Crystal  Space group  System  Theory  Remark  Result  experimental value
RhPbRbF6  #216  under 4 GPa pressure  HSE06  -  mean atomic volume 14.1 Å³ per atom  -
LaRuGeSi  P21/m  -  HSE06  -  mean atomic volume 19.5 Å³ per atom  -
YSeCl  #59  keeping the YSCl lattice  r2SCAN+D3(BJ)  doubtful  mh* (harmonic average over directions) 0.651 m_0  -
Rb2Si2Se5  #15  -2.4% isotropic strain within the (001) plane  HSE06  -  theoretical Eg (direct) 3.520 eV  -
Cs5AuO2Se  P4/mmm  -  PBEsol  -  B0 22 GPa  -
Bi2ScBa3O9  #164  -  r²SCAN  -  heat of formation -2.46 eV atom⁻¹  -
Sn2Hg2Sr3  #71  -  PBEsol  -  theoretical density 6.814 g/cm3; nearest-neighbor distance averaged over all atoms 3.076 angstrom; lattice parameter along the a axis 4.362 angstrom; cell length b 4.833 angstrom; lattice parameter c 20.84 angstrom; average nearest-neighbor distance at the 3-coordinate Hg site 2.856 angstrom  -
BiSn3Ag4Ba2  #115  -  r²SCAN  -  lattice parameter along the a axis 4.869 angstrom; lattice parameter c 11.61 angstrom; theoretical density 7.669 g/cm3; nearest-neighbor distance averaged over all atoms 2.993 angstrom  -
La2NiVO6  R-3  at 3 GPa  r²SCAN  -  mean atomic volume 11.6 Å³ per atom  -
Ni2Co3Ru  #38  -  PET-OMat-S (machine-learned potential)  without LO-TO splitting  top zone-centre optical mode 274 cm⁻¹  -
orthorhombic ZrCaO3  -  uniaxial strain ε = +0.8% along [010]  CAM-B3LYP  -  theoretical Eg (direct) 8.882 eV; median optical excitation energy 13.63 eV  -
Cr2N  #136  -  PBEsol+DMFT  -  largest screened d-shell local moment in the paramagnetic phase 0.610 μ_B; max. d-shell μ_inst 2.098 μ_B; ratio of the quasiparticle effective mass to the band mass 1.705  -
Co6PtMo  #123  -  PBEsol  doubtful  magnetic moment per atom 0.78 μB/atom  -
Ni2La3O6  #139  -  HSE06  -  theoretical electronic band gap 0.00 eV  -
Sr3BaO4  #221  -  HSE06+BSE  -  refractive index at 589 nm including excitonic effects 2.013  -
Ga2Ag2Pr  #139  -  PET-OMat-S (machine-learned potential)  -  frequency of the lowest Γ-point optical mode (negative values denote imaginary frequencies) 60.41 cm⁻¹  -
PtS2  #164  keeping the NiS2 lattice  r2SCAN+D3(BJ)  -  nearest-neighbor distance averaged over all atoms 2.332 angstrom; average nearest-neighbor distance at the 6-coordinate Pt site 2.332 angstrom  -
Pt2Cu2Ga  R-3m  -  PBEsol  -  B0 191 GPa  -
In2Ag2Cu4Ni  #12  -  PET-OMat-S (machine-learned potential)  -  heat of formation 0.04 eV atom⁻¹  -
AgCa2LiCl6  #146  under 1 GPa pressure  N12  -  median optical excitation energy 9.137 eV  -
WNbS2Se2  #6  -  r²SCAN  doubtful: it includes the strain energy of another functional's geometry  heat of formation -0.92 eV atom⁻¹  -
TiNiCu2  P4/nmm  -  r²SCAN  -  lattice parameter along the a axis 3.073 angstrom; lattice parameter c 10.52 angstrom; theoretical density 7.816 g/cm3; nearest-neighbor distance averaged over all atoms 2.486 angstrom; shortest interatomic distance involving Ni 2.482 angstrom  -
BiNiO4  #109  -  MACE-MPA-0 (machine-learned potential)  -  polycrystalline shear modulus in the Voigt-Reuss-Hill approximation 48.19 GPa; VRH Young's modulus 125.0 GPa; second-order elastic constant C11 191.6 GPa; second-order elastic constant C12 14.23 GPa; second-order elastic constant C13 78.77 GPa; second-order elastic constant C33 221.9 GPa  -
Sn2PdCo  #164  -  PET-OMat-S (machine-learned potential)  -  frequency of the lowest Γ-point optical mode (negative values denote imaginary frequencies) 135.3 cm⁻¹  -
ZnPt3Sc4  #123  -1.6% isotropic strain within the (001) plane  r²SCAN  -  mean atomic volume 17.6 Å³ per atom  -
infinite-layer NiLaO2  -  -  r²SCAN  -  magnetic moment per atom 0.24 μB/atom  -
AlCsS2  #15  keeping the CsAlSe2 lattice  r²SCAN  -  me* 0.35 m_0  -
BaZnGe2O6  R-3  -  rigid-ion Morse (force field)  without LO-TO splitting  top zone-centre optical mode 825 cm⁻¹  -
B2 NiTi  Pm-3m  at 16 GPa  SevenNet-l3i5 (machine-learned potential)  -  mean atomic volume 12.5 Å³ per atom  NiTi (P21/m) at ambient pressure: volume = 13.73 Å³/atom (diffraction)
C4H10Br2CuN10  P-1  at 2 GPa  HSEsol  doubtful  mh* (harmonic average over directions) 2.253 m_0  -
Ni5Ru  #38  +3.6% isotropic strain within the (010) plane  r²SCAN  doubtful  mean atomic volume 11.7 Å³ per atom  -
Al6Pt2CoRu  #156  -  HSE06  -  theoretical electronic band gap 0.00 eV  -